Task: estimate the PBEsol result for C-site F (F_C) in NaCl-type hafnium monocarbide (6.25% F).
Answer: DOS within ~0.4 eV of E_F 0.197 states/eV per atom

Q: What does MACE-MPA-0 (machine-learned potential) give for Ir substituting for Ti (3-fold site) in Ti8C5 (R-3m) (1 in 16)?
A: The substitution energy E_sub is 0.65 eV.

Q: What does HSE06 give for MgSc2Ir (Fm-3m)?
A: The theoretical E_gap is 0.00 eV.

Task: estimate the PBEsol result for the neutral Ca vacancy (V_Ca) (next to 6 Ca and 6 Sr) in Sr₂Ca₄La (P3m1, no. 156) (28-atom cell, from the pure elements).
Answer: energy of formation 1.09 eV

Q: What does r2SCAN give for Zr8In4AlGa3 (I4/mmm)?
A: The formation energy from the elements is -0.51 eV/atom.

Q: What does AM05 give for the (11-20) surface of Cd4ZnSe2Te3 (R3m) (6.6 Å film)?
A: The E_vac − E_CBM is 3.71 eV.

Q: What does r2SCAN+rVV10 give for Fr₂WOCl₅ (I4mm, no. 107)?
A: The atomic volume is 29.6 Å³ per atom.

Q: What does r2SCAN give for Mg2PdBi (P4/mmm)?
A: The theoretical E_gap is 0.00 eV.

Q: What does PBEsol give for NiHfAs₂(001) (Pnma, no. 62) (19.4 Å film)?
A: The DOS within ~0.2 eV of E_F is 0.543 states/eV per atom.

Q: What does LDA give for Cs₂TiClBr₅(100) (I4mm, no. 107) (11.2 Å film)?
A: The ionisation energy is 6.53 eV.

Q: What does HSE06 give for Fe₂Co₅Si (Pbam, no. 55)?
A: The theoretical E_gap is 0.00 eV.

Task: estimate the HSE06 result for a (010)-oriented surface of Sr₂SiO₄ (strontium orthosilicate) (Fddd, no. 70) (12.7 Å film).
Answer: average nearest-neighbor distance 1.858 angstrom, slab thickness d between the centres of the outermost atoms 12.00 angstrom and min. internuclear distance 1.619 angstrom

Q: What does SCAN+rVV10 give for the neutral P vacancy (V_P) (site 3 of 4) in InGa₆P₇ (Imm2, no. 44) (28-atom cell, from the pure elements) (remark: doubtful: it includes the strain energy of another functional's geometry)?
A: The energy of formation is 3.11 eV.

Task: estimate the MACE-MPA-0 (machine-learned potential) result for W₂CoNi(010) (C2/m, no. 12) (6.9 Å film).
Answer: surface energy σ 2.60 J m⁻²

Q: What does r2SCAN give for V₅Pd(100) (C2/m, no. 12) (4.4 Å film) (remark: doubtful)?
A: The net magnetic moment μ is 1.36 μ_B/atom.

Q: What does r2SCAN give for Ag-site Zn (Zn_Ag) (site 3 of 4) in Ag₇Al (Pmmm, no. 47) (1 in 28)?
A: The a-axis lattice constant is 2.911 angstrom, the b lattice parameter is 5.855 angstrom, the c is 7.932 angstrom, the mean distance between the dopant and its 12 nearest neighbours is 2.869 angstrom and the ΔV/V (per-atom volumes) is -0.620 %.

Q: What does r2SCAN+SOC give for Zr₃AlC₂ MAX phase?
A: The DOS within ~0.4 eV of E_F is 0.271 states/eV per atom.

Task: estimate the MACE-MPA-0 (machine-learned potential) result for CrB-type YGe (Cmcm).
Answer: atomic volume 23.0 Å³ per atom

Q: What does HSE12 give for Ga₄AlP₄As(100) (I4̄m2, no. 119) (7.8 Å film)?
A: The theoretical E_gap is 2.07 eV.

Q: What does WC give for Ca₂IrB (R3m, no. 160)?
A: The DOS within ~0.4 eV of E_F is 0.620 states/eV per atom.

Q: What does vdW-DF3-opt2 give for C-site F (F_C) in Ti₂GaC MAX phase (P6₃/mmc, no. 194) (1 in 8)?
A: The DOS within ~0.4 eV of E_F is 0.432 states/eV per atom.

Q: What does PBEsol give for Al-site Nb (Nb_Al) in L12 titanium trialuminide (Pm3̄m, no. 221) (1 in 24)?
A: The substitution energy E_sub is 0.02 eV.

Task: estimate the r2SCAN+D3(BJ) result for the (100) surface of Rb2MgClBr3 (Immm) (12.5 Å film).
Answer: surface energy σ 0.29 J m⁻²

Task: estimate the r2SCAN result for IrRhNi₂(100) (I4̄m2, no. 119) (7.2 Å film).
Answer: DOS within ~0.2 eV of E_F 1.538 states/eV per atom

Q: What does r2SCAN+rVV10 give for Mn₃FeC₄ (Pmm2, no. 25)?
A: The DOS within ~0.4 eV of E_F is 0.588 states/eV per atom, the spin polarization near the Fermi level is -7.67 % and the max. atomic spin moment m_s is 2.370 μB.

Task: estimate the WC result for Ti₃Ni₅(110) (P4/mmm, no. 123) (6.5 Å film).
Answer: theoretical E_gap 0.00 eV

Q: What does MS0 give for the neutral Al vacancy (V_Al) in Ga₂AlN₂P (P6₃mc, no. 186) (36-atom cell, from the pure elements) (remark: doubtful: it includes the strain energy of another functional's geometry)?
A: The energy of formation is 5.18 eV.

Q: What does HSE06 give for Ba₂BiSbO₆ (C2/m, no. 12)?
A: The atomic volume is 15.6 Å³ per atom.
In experiments on it, the volume is 15.54 Å³/atom (diffraction).

Task: estimate the PBEsol result for a neutral Nb-on-Ta antisite (Nb_Ta) (site 2 of 2) in ordered Ta₀.₃₇₅Nb₀.₆₂₅P (P1, no. 1) (32-atom cell, from the pure elements).
Answer: energy of formation -0.15 eV

Q: What does optPBE-vdW give for S-site N (N_S) (site 2 of 2) in BaHf₄S₈ (R3̄m, no. 166) (1 in 16) (remark: doubtful: it includes the strain energy of another functional's geometry)?
A: The substitution energy E_sub is -0.04 eV.

Q: What does r2SCAN+rVV10 give for Ni₅Ga₂Si(100) (I4/mmm, no. 139) (5.4 Å film) (remark: doubtful: it includes the strain energy of another functional's geometry)?
A: The surface energy σ is 2.05 J m⁻².

Q: What does r2SCAN give for Rh₃Ru₅ (P2/m, no. 10)?
A: The average bond length from Ru to its 12 closest atoms is 2.680 angstrom.